LaVO4 [I41/a] by HSE06 hybrid DFT => lowest q = 0 optical phonon frequency ν$_{opt}$ (minus sign if imaginary) 107.0 1/cm
trigonal Bi$_4$As$_2$Se$_3$ [P$\bar{3}$m1, #164], ε_[1$\bar{1}$00] = -1%, uniaxial by r2SCAN+D3(BJ) => volume per atom 28 Å3/atom
tetragonal intermetallic Ti$_2$Cu$_3$Ga [P4/mmm, #123], same cell size and shape as Ti$_2$Ru$_3$Ga by r2SCAN+SOC => highest spin magnetic moment among all atomic sites 0.596 Bohr magnetons, maximum absolute m$_{orb}$ over all atomic sites 0.005 Bohr magnetons
tetragonal intermetallic Sc$_3$RhZn$_2$ [P4/mmm, #123] by r2SCAN meta-GGA => B$_0$ 98 GPa
Ti3Zr3Au2 [R32] by WC (remark: doubtful: it includes the strain energy of another functional's geometry) => ΔE$_f$ -0.4 eV per atom
tetragonal intermetallic MgSc$_3$Ag$_2$ [P4/mmm, #123] by r2SCAN+SOC => volume per atom 21 Å3/atom
tetragonal intermetallic Ti$_8$Mo$_2$CuNi [I4/mmm, #139] by r2SCAN meta-GGA => ΔE$_f$ -0.1 eV per atom
tetragonal intermetallic TaRhAu$_2$ [P4/mmm, #123] by r2SCAN+rVV10+SOC => volume per atom 16 Å3/atom
monoclinic yttrium selenide (Y$_2$Se$_3$) [P2$_1$/m, #11] by r2SCAN+rVV10 => ΔE$_f$ -2.2 eV per atom
monoclinic ordered Mg$_{0.75}$Hg$_{0.25}$O [C2/m, #12] by DFT (PBEsol) (remark: doubtful) => direction-averaged optical dielectric constant 4.712, mean phonon thermal conductivity κ$_{ph}$ at a temperature of 300 K 3.815 W/(m·K), average lattice thermal conductivity of the isotopically pure crystal at room temperature 3.845 W/(m·K), n$_∞$ (orientational average) 2.171
hexagonal yttrium molybdenum boride (YMoB$_4$) [P6/mmm, #191] by r2SCAN meta-GGA => volume per atom 10 Å3/atom; vs measured: YMoB4 (Pbam): volume = 10.51 Å³/atom (diffraction)
tetragonal intermetallic VW$_2$ [I4/mmm, #139], +4.5% [001]/[110] shear strain by MACE-MPA-0 (machine-learned potential) (remark: without LO-TO splitting) => highest optical phonon frequency at Γ 284 1/cm
Sr3Sc2O6 [I4/mmm] by DFT (PBEsol) => θ$_D$ from elastic constants 458.2 K
monoclinic CuSbS [C2/m, #12], at a pressure of 3 GPa by PET-OMAD-S (machine-learned potential) => lowest q = 0 optical phonon frequency ν$_{opt}$ (minus sign if imaginary) 46.71 1/cm
tetragonal ordered Ba$_{0.5}$Sr$_{0.5}$GaAl [P4mm, #99] by DFT (PBEsol) (remark: without LO-TO splitting) => highest optical phonon frequency at Γ 270 1/cm
thortveitite-type Sc2Ge2O7 [C2/m], +1.5% biaxial strain in the (100) plane by HSE06 hybrid DFT => theoretical E$_g$^dir 6.268 eV
trigonal TiSnS$_2$Te$_2$ [P3m1, #156] by DFT-LDA => theoretical E$_{gap}$ 0.0 eV
In3AlAs2P2 [Fmm2] by r2SCAN meta-GGA (remark: without LO-TO splitting) => highest optical phonon frequency at Γ 395 1/cm
Sr8N4Se [F-43m] by r2SCAN meta-GGA => harmonic mean of the directional hole effective masses 0.845 m₀
BaAgAuSiSe4 [C2] by SCAN (remark: doubtful: it includes the strain energy of another functional's geometry) => ΔH$_{mix}$ relative to BaAu$_2$SiSe$_4$ (I222) and BaAg$_2$SiSe$_4$ (I222) 1.413 meV per atom
hexagonal magnesium strontium bromide (Mg$_2$SrBr$_6$) [P$\bar{6}$2m, #189] by PBE0 => theoretical E$_g$^dir 3.979 eV
tetragonal intermetallic Sc$_3$RhGa$_2$ [P4/mmm, #123] by MS2 (remark: doubtful: it includes the strain energy of another functional's geometry) => ΔE$_f$ -0.8 eV per atom
trigonal lithium strontium zinc fluoride (LiSrZnF$_6$) [P312, #149] by DFT (PBEsol) => theoretical E$_{gap}$ 0.0 eV
YZn [Cmcm], on the lattice of YAl by DFT (PBEsol) => electronic density of states near the Fermi level (within about 0.2 eV) 1.209 states/eV per atom, average band velocity magnitude at E$_F$ 2.467 10⁵ m/s